crystal, space group, case, observed, theory, remark, result
Ag2ZnIn2S5, Cm, "(010) surface, 4.0 Å film", -, HSE06, -, electron affinity χ 3.72 eV
BaOsF₆, R3̄m, -, -, HSE06, -, net magnetic moment μ 0.25 Bohr magnetons per atom
3R beta-CuCNS, -, "substitutional vanadium on the copper site, x_V = 6.25%", -, r2SCAN, -, cell length a 3.790 Å; unit cell dimension c 16.46 Å; average nearest-neighbor distance at the doped site 1.973 Å; relative change in volume per atom 0.615 %
W₃CrCN₃, P3m1, "neutral hydrogen interstitial defect, periodic cell with 32 atoms", -, vdW-DF-cx, -, average DOS within approximately ±0.4 eV of the Fermi level 0.540 states/eV per atom
MoB, -, "(100) slab, approximately 8 Å thick", -, optB86b-vdW, -, vacuum work function 4.58 eV
BiSbSeTe₂, R3m, "2D sheet, number of layers: 2", -, PET-OMat-S+D3(BJ) (machine-learned potential), -, cleavage energy 0.41 J m-2
YNbN₂ (112̄0) surface, P6₃/mmc, t_film = 4.7 Å, -, HISS, -, average DOS within approximately ±0.2 eV of the Fermi level 0.260 states/eV per atom
Ba₃Sr₃As₄P₂, P6̄2m, "substitutional cesium on the barium site, 1-in-9 replacement", -, PBEsol, -, theoretical maximum bandgap in the neighbourhood of the Fermi energy 0.302 eV; theoretical E_LUMO − E_HOMO 0.000 eV
CuSbSe, P213, "Mn substituting for Sb, 1 in 8", -, PET-OMat-S (machine-learned potential), -, substitutional energy 0.53 eV
ZrIn2, I41/amd, "(001) surface, 13.6 Å film", -, LDA, -, average DOS within approximately ±0.2 eV of the Fermi level 0.419 states/eV per atom
H₂ZnSO₅, C2/c, -, -, r2SCAN, -, cell length a 6.821 Å; b-axis length 7.709 Å; unit cell dimension c 7.496 Å
Sc₆Ru₅Ge, Immm, "neutral scandium-site vacancy (next to 2 Ge, 6 Ru and 6 Sc), periodic cell with 24 atoms", -, HSE06, -, average DOS within approximately ±0.4 eV of the Fermi level 0.379 states/eV per atom
Ta2NbRu2Cu, P4mm, "(110) surface, 4.3 Å film", -, PBEsol, -, surface energy σ 2.36 J m-2
ZrIr2Zn, Fm-3m, "(110) surface, 6.6 Å film", -, PBEsol, -, surface energy σ 2.18 J m-2
MnFeCo4Pd2Ni8, Fmmm, -, -, MACE-MPA-0 (machine-learned potential), -, K0 187 GPa
Ti₄CuZn (110) surface, P4/mmm, t_film = 4.1 Å, -, optPBE-vdW, -, vacuum work function 4.21 eV
laurionite-type BaHOCl, -, -, "a = 7.39, b = 4.437, c = 9.139 Å (295 K, X-ray diffraction, on the paper's own axes)", r2SCAN, -, cell length a 7.386 Å; b-axis length 4.747 Å; unit cell dimension c 8.241 Å
La₃Ti₄O₁₂, Amm2, "neutral oxygen-site vacancy (site 4 of 5), pure-element reservoirs, 38-atom supercell", -, PBEsol, -, E_form 6.08 eV
TaVWSi₆ (110) surface, Fmm2, t_film = 7.9 Å, -, LDA, -, vacuum work function 4.96 eV
Ta₅GaSi₂, I4/mcm, -, -, r2SCAN, -, average DOS within approximately ±0.4 eV of the Fermi level 0.254 states/eV per atom
IrPTe, -, "(100) slab, thickness t ≈ 10 Å (ordered-cell indices), S substitution at the outermost Te sites", -, r2SCAN, -, vacuum work function 5.01 eV
AuGa, P63/mmc, "(10-10) surface, 10.0 Å film", -, HSE06, -, vacuum work function 4.15 eV
In2AlAs3, P1, "Zn substituting for In (site 1 of 4), 1 in 12", -, HSE06, -, theoretical maximum bandgap in the neighbourhood of the Fermi energy 1.035 eV; theoretical E_LUMO − E_HOMO 0.000 eV
AuCu5, Cmmm, "(100) surface, 9.2 Å film", -, rMS-RPBEl, doubtful: it includes the strain energy of another functional's geometry, surface energy σ 1.49 J m-2
ZnSiO₃, Ibam, "substitutional cobalt on the silicon site, 1-in-8 replacement", -, PBEsol, -, cell length a 9.375 Å; b-axis length 10.94 Å; unit cell dimension c 5.514 Å; average distance from the impurity site to the 4 nearest atoms 1.780 Å; relative change in volume per atom 0.937 %
GaAl2N3, C2/m, "O substituting for N (site 1 of 4), 1 in 18", "GaAl2N3 (alloy, P63mc): band gap 4.87 eV (film, optical transmittance and reflectance)", r2SCAN+D3(BJ)-ATM, -, theoretical maximum bandgap in the neighbourhood of the Fermi energy 3.420 eV; theoretical E_LUMO − E_HOMO 0.000 eV
NaMoIn₂F₆, P4/mmm, -, -, LDA, -, net magnetic moment μ 0.30 Bohr magnetons per atom
RuNi₅ (010) surface, Pmmn, t_film = 11.2 Å, -, PBEsol, -, net magnetic moment μ 0.22 Bohr magnetons per atom
Sr₂Ir₄AlGe₃, P4̄m2, -, -, PBEsol, -, average DOS within approximately ±0.4 eV of the Fermi level 0.432 states/eV per atom
YHfZn₂, P4/mmm, "substitutional mercury on the zinc site, 1-in-16 replacement", -, r2SCAN+rVV10, -, average DOS within approximately ±0.4 eV of the Fermi level 0.616 states/eV per atom
SrCuNiF₆, C2, "neutral fluorine interstitial, periodic cell with 27 atoms", -, r2SCAN, -, theoretical maximum bandgap in the neighbourhood of the Fermi energy 1.123 eV; theoretical E_LUMO − E_HOMO 0.049 eV
RhNi4Cu4, I4/mmm, -, -, WC, -, net magnetic moment μ 0.11 Bohr magnetons per atom